| Formula | Space group | System | expt. | Method | Result |
|---|---|---|---|---|---|
| HgMg2SSe3Zn | Cm | 1.5 GPa | - | HSE06 hybrid DFT | cell length a 8.260 angstrom; b 8.285 angstrom; cell parameter along the c axis 7.071 angstrom; crystal density 4.920 g/cm^3; ⟨dNN⟩ 2.437 angstrom; shortest bond length from Se to its first coordination sphere 2.452 angstrom |
| AlSb5Y4 | I4/m | - | - | r2SCAN meta-GGA | cell length a 9.693 angstrom; cell parameter along the c axis 6.172 angstrom; crystal density 5.679 g/cm^3; ⟨dNN⟩ 2.985 angstrom |
| C6H6N2O2Te | P-1 | under biaxial strain of -2% in the (001) plane | - | r2SCAN+D3(BJ) | cell length a 4.796 angstrom; b 6.050 angstrom; cell parameter along the c axis 13.27 angstrom; crystal density 2.326 g/cm^3; ⟨dNN⟩ 1.184 angstrom; shortest bond length from O to its first coordination sphere 0.991 angstrom |
| Ta3NbFe4Co4Ga4 | P-43m | -3% biaxial strain in the (111) plane | - | DFT (PBEsol) | cell length a 5.797 angstrom; crystal density 11.73 g/cm^3; ⟨dNN⟩ 2.473 angstrom; shortest bond length from Ga to its first coordination sphere 2.469 angstrom; longest Ga–neighbour distance in the first coordination sphere 2.630 angstrom; lattice strain perpendicular to the (111) planes 2.678 % |
| Co2Ge4NiPt | Pm | - | - | DFT (PBEsol) | cell length a 5.298 angstrom; b 3.467 angstrom; cell parameter along the c axis 5.975 angstrom; crystal density 10.02 g/cm^3; ⟨dNN⟩ 2.362 angstrom; β (conventional cell) 90.20 deg |
| C10H4Br2N4S4 | P21/c | - | a = 11.234, b = 6.05, c = 11.38 Å (single crystal, 296 K, single-crystal X-ray diffraction, on the paper's own axes) | rVV10 | cell length a 11.37 angstrom; b 6.050 angstrom; cell parameter along the c axis 10.96 angstrom; crystal density 2.167 g/cm^3; ⟨dNN⟩ 1.360 angstrom; β (conventional cell) 107.9 deg |
| Cd3Ni | Pm-3m | - | - | DFT (PBEsol) | cell length a 4.095 angstrom; crystal density 9.575 g/cm^3; ⟨dNN⟩ 2.896 angstrom |
| Fe3Pt2Ni | C2/m | at 3 GPa | - | DFT (PBEsol) | cell length a 12.83 angstrom; b 2.629 angstrom; cell parameter along the c axis 4.484 angstrom; crystal density 13.60 g/cm^3; ⟨dNN⟩ 2.529 angstrom; shortest bond length from Ni to its first coordination sphere 2.534 angstrom |
| AuCa4Cu3 | Pmm2 | - | - | r2SCAN meta-GGA | cell length a 4.134 angstrom; b 4.329 angstrom; cell parameter along the c axis 10.80 angstrom; crystal density 4.708 g/cm^3; ⟨dNN⟩ 2.785 angstrom |
| PtS6V2 | C2/m | 3 GPa | - | r2SCAN+D3(BJ) | cell length a 11.28 angstrom; b 3.035 angstrom; cell parameter along the c axis 9.432 angstrom; crystal density 5.499 g/cm^3; ⟨dNN⟩ 2.333 angstrom; shortest bond length from V to its first coordination sphere 2.342 angstrom |
| CdLiRbSe2 | I-4m2 | - | - | DFT (PBEsol) | cell length a 4.296 angstrom; cell parameter along the c axis 14.18 angstrom; crystal density 4.603 g/cm^3; ⟨dNN⟩ 2.848 angstrom |
| PtSSb | P213 | - | a = 6.174 Å (ullmannite-type cubic, 300 K, powder X-ray diffraction) | r2SCAN meta-GGA | cell length a 6.243 angstrom; crystal density 9.526 g/cm^3; ⟨dNN⟩ 2.544 angstrom; shortest bond length from Sb to its first coordination sphere 2.528 angstrom; longest Sb–neighbour distance in the first coordination sphere 2.638 angstrom |
| Pd7Ta | I4/mmm | - | - | r2SCAN meta-GGA | cell length a 3.956 angstrom; cell parameter along the c axis 15.50 angstrom; crystal density 12.68 g/cm^3; ⟨dNN⟩ 2.742 angstrom; shortest bond length from Pd to its first coordination sphere 2.724 angstrom; longest Pd–neighbour distance in the first coordination sphere 2.833 angstrom |
| In5Ga3As8 | Pmm2 | Pmm2 order with 38% unlike pairs | - | r2SCAN meta-GGA | cell length a 4.199 angstrom; b 8.402 angstrom; cell parameter along the c axis 11.91 angstrom; crystal density 5.463 g/cm^3; ⟨dNN⟩ 2.549 angstrom |
| LiNaNb2Se4 | P-3m1 | - | - | DFT (PBEsol) | cell length a 3.497 angstrom; cell parameter along the c axis 14.20 angstrom; crystal density 5.871 g/cm^3; ⟨dNN⟩ 2.647 angstrom |
| Cd2Zn2S3Te | R3m | - | - | r2SCAN meta-GGA | cell length a 4.076 angstrom; cell parameter along the c axis 40.86 angstrom; crystal density 4.908 g/cm^3; ⟨dNN⟩ 2.441 angstrom |
| CuHfPb | Pnma | under biaxial strain of -2% in the (100) plane | - | r2SCAN meta-GGA | cell length a 7.004 angstrom; b 3.920 angstrom; cell parameter along the c axis 8.284 angstrom; crystal density 13.12 g/cm^3; ⟨dNN⟩ 2.664 angstrom; shortest bond length from Hf to its first coordination sphere 2.822 angstrom |
| CoNiRu2Si4 | Cmmm | under biaxial strain of +1.5% in the (010) plane | - | r2SCAN meta-GGA | cell length a 5.815 angstrom; b 7.927 angstrom; cell parameter along the c axis 4.102 angstrom; crystal density 7.590 g/cm^3; ⟨dNN⟩ 2.449 angstrom; shortest bond length from Ni to its first coordination sphere 2.458 angstrom |
| C4H4Cl2 | P-1 | - | - | HSE06+D3 | cell length a 4.217 angstrom; b 5.564 angstrom; cell parameter along the c axis 11.93 angstrom; crystal density 1.470 g/cm^3; ⟨dNN⟩ 1.209 angstrom; shortest bond length from H to its first coordination sphere 1.081 angstrom |
| A15 V3Pt | Pm-3n | at 4.5 GPa | V3Pt (Pm-3n) at ambient pressure: a = 4.817 Å (X-ray powder diffraction) | r2SCAN meta-GGA | cell length a 4.759 angstrom; crystal density 10.72 g/cm^3; ⟨dNN⟩ 2.450 angstrom; shortest bond length from Pt to its first coordination sphere 2.660 angstrom; longest Pt–neighbour distance in the first coordination sphere 2.660 angstrom; relative volume change -1.820 % |
| SSb3Sc5 | P63/mcm | - | - | r2SCAN meta-GGA | cell length a 8.471 angstrom; cell parameter along the c axis 6.195 angstrom; crystal density 5.367 g/cm^3; ⟨dNN⟩ 2.820 angstrom |
| AuO2Sb | R-3m | under biaxial strain of -2% in the (0001) plane | - | r2SCAN meta-GGA | cell length a 3.540 angstrom; crystal density 8.631 g/cm^3; shortest bond length from Sb to its first coordination sphere 2.311 angstrom; longest Sb–neighbour distance in the first coordination sphere 2.311 angstrom; lattice strain perpendicular to the (0001) planes 2.001 % |
| Cd2Mg3O8Zn3 | Cm | 12 GPa | - | DFT (PBEsol) | cell length a 21.87 angstrom; b 3.227 angstrom; cell parameter along the c axis 5.564 angstrom; crystal density 5.439 g/cm^3; ⟨dNN⟩ 1.943 angstrom |
| C10H10O4Te2 | P-1 | 0.5 GPa | - | HSE06+D3 | cell length a 5.555 angstrom; b 6.696 angstrom; cell parameter along the c axis 8.340 angstrom; crystal density 2.587 g/cm^3; ⟨dNN⟩ 1.198 angstrom; shortest bond length from Te to its first coordination sphere 2.099 angstrom |
| HfO8Ti3 | Cm | under biaxial strain of -2% in the (001) plane | - | r2SCAN meta-GGA | cell length a 10.33 angstrom; b 3.769 angstrom; cell parameter along the c axis 7.740 angstrom; crystal density 5.265 g/cm^3; ⟨dNN⟩ 1.930 angstrom; shortest bond length from O to its first coordination sphere 1.909 angstrom |
| Ag3Au | Pmm2 | - | - | DFT (PBEsol) | cell length a 2.877 angstrom; b 4.707 angstrom; cell parameter along the c axis 4.940 angstrom; crystal density 12.92 g/cm^3; ⟨dNN⟩ 2.857 angstrom |
| Cl4Si | I-43m | 1 GPa | Cl4Si (phase not stated) at ambient pressure: density = 1.9 g/cm³ (176 K) | HSE06+D3 | cell length a 6.731 angstrom; crystal density 1.850 g/cm^3; ⟨dNN⟩ 2.011 angstrom; shortest bond length from Cl to its first coordination sphere 2.011 angstrom; longest Cl–neighbour distance in the first coordination sphere 2.011 angstrom; relative volume change -16.88 % |
| Ag2GeSSe2 | Cmc21 | under biaxial strain of -1.2% in the (001) plane | - | HSE06 hybrid DFT | cell length a 12.30 angstrom; b 7.158 angstrom; cell parameter along the c axis 6.643 angstrom; crystal density 5.431 g/cm^3; ⟨dNN⟩ 2.385 angstrom; shortest bond length from Ag to its first coordination sphere 2.565 angstrom |
| Al2BaO6Pb | R-3 | - | - | HSE06 hybrid DFT | cell length a 5.186 angstrom; cell parameter along the c axis 18.96 angstrom; crystal density 5.577 g/cm^3; ⟨dNN⟩ 2.005 angstrom |
| MgMnMo2O8 | P2 | under biaxial strain of +0.5% in the (010) plane | - | HSE06 hybrid DFT | cell length a 4.775 angstrom; b 5.714 angstrom; cell parameter along the c axis 4.935 angstrom; crystal density 4.922 g/cm^3; ⟨dNN⟩ 1.853 angstrom; shortest bond length from O to its first coordination sphere 1.764 angstrom |
| Ir5Ni | Cmmm | under biaxial strain of +2% in the (001) plane | - | r2SCAN meta-GGA | cell length a 3.891 angstrom; b 11.67 angstrom; cell parameter along the c axis 3.716 angstrom; crystal density 20.06 g/cm^3; ⟨dNN⟩ 2.668 angstrom; shortest bond length from Ir to its first coordination sphere 2.654 angstrom |
| Ba3Bi4Sc2 | C2/m | under biaxial strain of -1.5% in the (100) plane | - | r2SCAN meta-GGA | cell length a 15.89 angstrom; b 4.879 angstrom; cell parameter along the c axis 10.64 angstrom; crystal density 6.330 g/cm^3; ⟨dNN⟩ 3.065 angstrom; shortest bond length from Sc to its first coordination sphere 2.788 angstrom |